DFT results

Task: estimate the r²SCAN result for GaO (Imm2).
Answer: E_f -1.7 eV per atom

Q: What does HSE06 give for Cu2SO4 (Fddd)?
A: The calculated band gap is 3.1 eV.

Q: What does r²SCAN, against HSE06's band edges give for Se-site As (AsSe) in AgPb3SiSe4Br3 (P63)?
A: The acceptor ionization energy is 1.01 eV, the ionization energy of the deepest defect level, measured from the nearer band edge is 1.01 eV and the classical capture barrier is 0.91 eV.

Q: What does evGW0 give for nitronium nitrate (N2O5)?
A: The calculated band gap is 6.1 eV.

Task: estimate the HSE06 result for Bi4Te5S (Cm).
Answer: calculated direct gap Eg^dir 0.67 eV and calculated band gap with SOC 0.00 eV

In the lab, SrTa2O6 (Pnma) shows a volume of 13.12 Å³/atom (diffraction).
Q: What does HSE06 give for SrTa2O6 (Pbcn)?
A: The mean atomic volume is 14 Å³/atom.

Q: What does HSE06+D3 give for LuAlTeS2 (P-3m1)?
A: The E_f is -1.5 eV per atom.

Q: What does r²SCAN give for Pd2CuAg (P4/mmm)?
A: The G is 48 GPa and the tensile modulus is 130 GPa.

Q: What does r²SCAN give for CsCuHfS3 (P21/m)?
A: The density is 5.27 g/cm3, the energy relative to competing phases is 10 meV atom⁻¹ and the cohesive energy is 4.78 eV per atom.

Q: What does HSE06 give for Al2SiS2 (P-3m1)?
A: The calculated direct gap Eg^dir is 2.00 eV.

Task: estimate the r²SCAN result for Ca11LaYPd11F72 (P1).
Answer: density 3.90 g/cm3, energy relative to competing phases 28 meV atom⁻¹ and cohesive energy 4.10 eV per atom

Task: estimate the r²SCAN result for Nb3Be2 (P4/mbm).
Answer: compression modulus 170 GPa

Q: What does r²SCAN give for CaZr2O5 (Cmcm)?
A: The mean atomic volume is 15 Å³/atom.

Q: What does HSE06 give for LiMgCd3InO6 (C2)?
A: The calculated band gap is 2.3 eV.

Q: What does r²SCAN give for V5WO12 (Cmmm)?
A: The density is 5.75 g/cm3, the energy relative to competing phases is -16 meV atom⁻¹, the cohesive energy is 6.24 eV per atom and the electronic DOS g(EF) is 0.20 per eV per atom.

Task: estimate the r²SCAN result for Pd2HgAl (P4/mmm).
Answer: G 35 GPa and tensile modulus 96 GPa

Q: What does r²SCAN give for a neutral vacant O site (VO) in Tl3HgRu4O14 (R-3m)?
A: The vacancy-induced change in total magnetic moment is -0.80 Bohr magnetons.

Q: What does HSE06, as a correction to r²SCAN+rVV10 give for a Cs2LiCuTe2(0 0 1) slab (P-4m2)?
A: The IP_HSE06 is 1.97 eV and the electron affinity χ of the lowest-energy surface calculated with HSE06 is 0.07 eV.

Q: What does HSE06 give for TiSn6O8 (F-43m)?
A: The calculated band gap is 2.6 eV.

Q: What does r²SCAN+rVV10 give for Cu2Mg8S9 (P-31m)?
A: The calculated band gap is 2.1 eV.

Task: estimate the r²SCAN result for Ti2Cd2O (P-3m1).
Answer: G 59 GPa and tensile modulus 151 GPa

Q: What does HSE06 give for SiN (P-3m1)?
A: The E_f is -0.7 eV per atom.

Q: What does r²SCAN+rVV10 give for NiPt2 (P-3m1)?
A: The E_f is -0.1 eV per atom.

Task: estimate the HSE06 result for Ra4BaO5 (I4/m).
Answer: calculated band gap 3.1 eV